DFT results

Ga4N3Cl3, 2D form by PBEsol → calculated E_gap 2.39 eV
PbTe (space group P63/mmc) by PBEsol0 → calculated E_gap 2.06 eV [lab value: PbTe (cubic, Fm-3m): band gap = 0.31 eV (298 K)]
ordered MgBr1.5I0.5 (space group P3m1, trigonal), uniaxial [11-20] strain of +3%, laterally clamped by PBE+D3(BJ) → calculated E_gap 2.97 eV
stishovite (silica) (space group P4_2/mnm, tetragonal) by PBE+D2 → calculated E_gap 5.08 eV [lab value: optical gap = 8.75 eV (single crystal, 290 K, optical absorption threshold)]
double perovskite cesium sodium scandium chloride (space group Fm-3m, cubic) by PBE → calculated E_gap 3.88 eV
ZrTi3O8 (space group C222), +0.8% biaxial strain in the (010) plane by HSE03 → calculated E_gap 3.41 eV
TiNb2N3 (space group C2/m) by PBEsol → calculated E_gap 0.00 eV
Pb2Ba3 (space group P4_32_12, tetragonal) by PBE+D3 → calculated E_gap 0.44 eV